Compound	Space group	System	observed	Method	Remark	Result
V<sub>2</sub>W<sub>4</sub>CN<sub>5</sub>	No. 156	S<sub>N</sub> defect (site 5 of 5), 5% S doping	-	r²SCAN	doubtful: the cells may differ in a second way, such as a distortion that only some of them made, so their differences needn't come from the stated change	mean density of states in a window of roughly ±0.4 eV centred on E<sub>F</sub> 0.264 states/eV per atom
Hf3Ta2S3Se7	P3m1	I substituting for Se (site 4 of 7), 1 in 21	-	HSE06+D3(BJ)	-	mean density of states in a window of roughly ±0.4 eV centred on E<sub>F</sub> 0.292 states/eV per atom
Co2PtNi3	R-3m	-	-	HSE06	doubtful: the run may have ended in a false, metastable or unconverged electronic or spin state	mean density of states in a window of roughly ±0.4 eV centred on E<sub>F</sub> 0.418 states/eV per atom
Hf<sub>2</sub>Zr<sub>3</sub>C<sub>2</sub>N<sub>3</sub>	No. 8	neutral V<sub>Zr</sub> defect (next to 3 C and 3 N), 30 atoms per supercell	-	r²SCAN-L	-	mean density of states in a window of roughly ±0.4 eV centred on E<sub>F</sub> 0.226 states/eV per atom
Au	C2/m	-	-	vdW-DF-cx	-	mean density of states in a window of roughly ±0.4 eV centred on E<sub>F</sub> 0.291 states/eV per atom
Pd<sub>4</sub>NiCuSn<sub>2</sub>	No. 47	neutral Pd<sub>Sn</sub> defect, 32 atoms per supercell	-	PBEsol	doubtful: the average over energy may be far from the value at the Fermi level itself, and can even change the other way	mean density of states in a window of roughly ±0.4 eV centred on E<sub>F</sub> 0.499 states/eV per atom
Rh<sub>3</sub>Si	No. 140	Al<sub>Si</sub> defect, 1-in-8 replacement	-	HSE06	-	mean density of states in a window of roughly ±0.4 eV centred on E<sub>F</sub> 0.574 states/eV per atom
BaCuO<sub>2</sub> (barium cuprate)	No. 152	neutral V<sub>Ba</sub> defect, 36 atoms per supercell	-	HISS	-	mean density of states in a window of roughly ±0.4 eV centred on E<sub>F</sub> 0.227 states/eV per atom
Sc<sub>2</sub>IrPt	No. 65	-	-	HSE06	-	mean density of states in a window of roughly ±0.4 eV centred on E<sub>F</sub> 0.372 states/eV per atom
Co<sub>3</sub>PdNi	No. 160	Fe<sub>Co</sub> defect (next to 9 Co and 3 Ni), 8.33% Fe doping	-	r²SCAN	-	mean density of states in a window of roughly ±0.4 eV centred on E<sub>F</sub> 0.885 states/eV per atom; electron spin polarization in an energy window around E<sub>F</sub> -65.21 %; max. atomic spin moment m<sub>s</sub> 3.080 Bohr magnetons
GeSi<sub>8</sub>C	No. 160	P<sub>Si</sub> defect (site 1 of 8), 1-in-32 replacement	-	TM	-	mean density of states in a window of roughly ±0.4 eV centred on E<sub>F</sub> 0.085 states/eV per atom
CuCo<sub>2</sub>Te<sub>4</sub>	No. 141	-	-	r²SCAN+rVV10	-	mean density of states in a window of roughly ±0.4 eV centred on E<sub>F</sub> 0.337 states/eV per atom
TaCu2Al	P4mm	neutral Al-on-Ta antisite, 32-atom cell	-	OFR2	-	mean density of states in a window of roughly ±0.4 eV centred on E<sub>F</sub> 0.402 states/eV per atom
SnS (tin(II) sulfide)	No. 38	-	-	r²SCAN	-	mean density of states in a window of roughly ±0.4 eV centred on E<sub>F</sub> 0.048 states/eV per atom
Co	Fm-3m	-	Co (cubic close-packed (fcc), nanocrystalline, Fm-3m): ordered moment 1.8 μB (film, 21.6 nm, for Co, 300 K, SQUID magnetometry)	BLYP	-	mean density of states in a window of roughly ±0.4 eV centred on E<sub>F</sub> 1.152 states/eV per atom; electron spin polarization in an energy window around E<sub>F</sub> -68.30 %; max. atomic spin moment m<sub>s</sub> 1.675 Bohr magnetons
Y<sub>2</sub>ZrP<sub>3</sub>	No. 139	-	-	HSE06	doubtful: the average over energy may be far from the value at the Fermi level itself, and can even change the other way	mean density of states in a window of roughly ±0.4 eV centred on E<sub>F</sub> 0.242 states/eV per atom
Ni<sub>2</sub>H	No. 164	-	-	r²SCAN	-	mean density of states in a window of roughly ±0.4 eV centred on E<sub>F</sub> 1.040 states/eV per atom; electron spin polarization in an energy window around E<sub>F</sub> -58.36 %; max. atomic spin moment m<sub>s</sub> 0.391 Bohr magnetons
CaAu<sub>2</sub>	No. 74	neutral V<sub>Au</sub> defect, 24 atoms per supercell	-	HSE06	-	mean density of states in a window of roughly ±0.4 eV centred on E<sub>F</sub> 0.289 states/eV per atom
ZnPbSe<sub>2</sub>	No. 123	-	-	r²SCAN	-	mean density of states in a window of roughly ±0.4 eV centred on E<sub>F</sub> 0.200 states/eV per atom; PbSe–ZnSe mixing energy (Fm-3m endmembers as reference) 182.5 meV/atom
MgPd4Zn3	P4/mmm	-	-	HSE06	-	mean density of states in a window of roughly ±0.4 eV centred on E<sub>F</sub> 0.216 states/eV per atom; Voigt–Reuss–Hill shear modulus 57.65 GPa; VRH Young's modulus 151.0 GPa; second-order elastic constant C<sub>11</sub> 196.4 GPa; second-order elastic constant C<sub>12</sub> 95.56 GPa; second-order elastic constant C<sub>13</sub> 111.2 GPa
Nb<sub>6</sub>WRh	No. 200	Mn<sub>W</sub> defect, 1-in-4 replacement	-	PBEsol	-	mean density of states in a window of roughly ±0.4 eV centred on E<sub>F</sub> 0.995 states/eV per atom
Ni<sub>9</sub>SiSb<sub>2</sub>	No. 123	-	-	SG4	-	mean density of states in a window of roughly ±0.4 eV centred on E<sub>F</sub> 0.700 states/eV per atom
Mo2Pd10CuAg3	Amm2	-	-	HSE06	-	mean density of states in a window of roughly ±0.4 eV centred on E<sub>F</sub> 0.519 states/eV per atom
Nb<sub>3</sub>Si<sub>2</sub>	No. 127	Ta<sub>Nb</sub> defect (6-fold site), 1-in-18 replacement	-	r²SCAN	-	mean density of states in a window of roughly ±0.4 eV centred on E<sub>F</sub> 0.541 states/eV per atom